HSE predicts that intermetallic Ti₅Pb [#65] has a θ_D from elastic constants of 373.6 K.
PET-OMat-S (machine-learned potential) gives Nb2CrMn3Ir6 [C2/m] a Voigt–Reuss–Hill shear modulus of 120.4 GPa, a VRH Young's modulus of 298.3 GPa, a Poisson's ratio (Voigt–Reuss–Hill average) of 0.239, an isotropic aggregate V_P of 4.833 km s⁻¹, a shear sound speed (polycrystalline) of 2.831 km s⁻¹ and a θ_D from elastic constants of 384.7 K.
PET-MAD-S 1.6 (machine-learned potential) predicts that platinum bismuth selenide (PtBiSe) [#31] ([001], [100] shear strain component = +1.5%) has an E_strained − E_unstrained of 0.415 meV/atom and a shear component of the stress tensor of 0.378 GPa.
HSEsol gives intermetallic TiFeGa [#107] (constrained to the VFeGa lattice) a bulk elastic modulus of 264 GPa.
GGA-PBEsol gives intermetallic Li₃MgCr₂Pd₁₈ [#107] (remark: not the ground state) a total magnetic moment per atom of 0.2 μ_B/atom.
GGA-PBEsol gives AgCu₂S₂O₁₀ [#12] (-1% strain applied along the [010] axis) an E_strained − E_unstrained of 0.394 meV/atom and a longitudinal stress in uniaxial tension (+) or compression (−) of -0.603 GPa.
HISS gives vanadium oxide (V₄O₉) [#62] (+0.5% strain applied along the [010] axis) a volume per atom of 12 Å³/atom. When unstrained V4O9 (Pnma) is measured, the volume is 11.76 Å³/atom (diffraction).
r2SCAN+D3(BJ) gives indium gallium sulfide (InGaS₃) [#160] a crystallographic density D_x of 4.548 g/cm³, an average distance from each atom to its closest neighbor of 2.479 Å, a lattice parameter along the a axis of 3.658 Å, a cell parameter along the c axis of 26.54 Å and a S-site bond distance averaged over the first neighbor shell of 2.581 Å.
GGA-PBEsol gives Ca₂Cu₂CoO₂S₂ [#139] (constrained to the Sr₂Cu₂CoO₂S₂ lattice) an average distance from each atom to its closest neighbor of 2.263 Å and an average of the 4 shortest interatomic distances from the Ca site of 2.506 Å.
HSE gives intermetallic Fe₅Co₂Ni [#160] a formation enthalpy of -0.2 eV per atom.
MACE-MPA-0+D3(BJ) (machine-learned potential) predicts that iron trigallide [#136] (-0.75% strain applied along the [100] axis) has an E_strained − E_unstrained of 0.357 meV/atom and a longitudinal stress in uniaxial tension (+) or compression (−) of -0.991 GPa.
GGA-PBEsol gives intermetallic UAu₂Sn [#166] (+1.5% strain applied along the [11̄00] axis) a total magnetic moment per atom of 0.0 μ_B/atom.